Calculated properties

InGaAl2P4 in Amm2, #38 by r²SCAN -> volume per atom 21.6 Å^3/atom
MgY2 in P4/mmm by r2SCAN+SOC -> volume per atom 29.8 Å^3/atom
Cs3RbTe2 in P-4m2, #115 by PET-OMat-S (machine-learned potential) -> volume per atom 59.1 Å^3/atom
NOClF4 in I4cm, #108, P = 3 GPa by HSE06+D3 -> volume per atom 12.9 Å^3/atom
In2PSb in C2/m, #12 by HISS+SOC -> volume per atom 23.8 Å^3/atom
Ca2PdAgP2 in P-6m2, #187 by SCAN -> volume per atom 20.2 Å^3/atom
BaSrAg4Ge2Si2 in Amm2, #38, under biaxial strain of +1.5% in the (001) plane by HSE -> volume per atom 22.1 Å^3/atom
RbKS in F-43m by r²SCAN -> volume per atom 36.7 Å^3/atom
Fr2LuAgI2Br4 in I4/mmm by r2SCAN+SOC -> volume per atom 38.2 Å^3/atom
rubidium hexafluoridobromate(V) in R-3m, #166, under biaxial strain of +3% in the (10-10) plane by r²SCAN -> volume per atom 17.2 Å^3/atom
Ag2Cu3Al2 in C2/m, #12 by vdW-DF -> volume per atom 15.4 Å^3/atom
CaAgAs in F-43m, #216 by WC -> volume per atom 22.6 Å^3/atom [lab value: CaAgAs (P-62m): volume 21.32 Å³/atom (diffraction)]
SnHfO3 in R3m, #160 by MACE-MPA-0 (machine-learned potential) -> volume per atom 14.9 Å^3/atom
dinickel orthosilicate in Fd-3m, #227, under biaxial strain of +3% in the (111) plane by r²SCAN -> volume per atom 9.6 Å^3/atom [lab value: unstrained Ni2SiO4 (Fd-3m): volume 9.30 Å³/atom (293 K, diffraction)]
HgSnZn2Te4 in I-4, #82 by HSE12+SOC -> volume per atom 34.2 Å^3/atom
wurtzite beryllium monoxide in P63mc, #186, [1-100] axis strained uniaxially by +3.6% by SevenNet-0 (machine-learned potential) -> volume per atom 7.2 Å^3/atom [lab value: unstrained BeO (P63mc): volume 6.90 Å³/atom (diffraction)]
L10 AuCu in P4/mmm, -2% uniaxial strain along [100] by rMS-RPBEl -> volume per atom 14.3 Å^3/atom [lab value: unstrained AuCu (P4/mmm): volume 14.39 Å³/atom (diffraction)]
AgCu2Ti in I-4m2 by r2SCAN+SOC -> volume per atom 14.1 Å^3/atom
SrRhGa in P4/nmm, #129, under biaxial strain of +0.75% in the (001) plane by GGA-PBEsol -> volume per atom 23.4 Å^3/atom
Ti2NbCo6Ga3 in Immm by r²SCAN -> volume per atom 12.4 Å^3/atom
B2PSb in R3m, +1.5% biaxial strain in the (0001) plane by r²SCAN -> volume per atom 15.2 Å^3/atom
NbTiB4 in P6/mmm, #191 by r2SCAN+rVV10 -> volume per atom 8.8 Å^3/atom
Sr2ScO3H in I4mm, #107 by r²SCAN -> volume per atom 15.0 Å^3/atom
La4Pd2Zn2BC in I4/mmm, #139, [100] axis strained uniaxially by -1.2% by HSE -> volume per atom 23.3 Å^3/atom
CaRhSi in P4/nmm, #129 by r²SCAN -> volume per atom 19.5 Å^3/atom
InSn in P4/mmm, #123 by HSE -> volume per atom 27.2 Å^3/atom
MgCd5Se6 in C222, #21 by GGA-PBEsol -> volume per atom 27.8 Å^3/atom
AlGaSb2O8 in P2, #3, under biaxial strain of +1% in the (001) plane by GGA-PBEsol -> volume per atom 10.5 Å^3/atom
Li2CaI4 in C2/m, #12 by HSE -> volume per atom 37.4 Å^3/atom
SnPb3C2Ge2 in Pmm2, #25, under biaxial strain of -1.6% in the (001) plane by GGA-PBEsol -> volume per atom 23.6 Å^3/atom
germanium(IV) selenide in C222, #21 by HSE06+D3(BJ) -> volume per atom 25.0 Å^3/atom
CsKAg2ZrS4 in P2, #3, under biaxial strain of -1.2% in the (010) plane by GGA-PBEsol -> volume per atom 26.4 Å^3/atom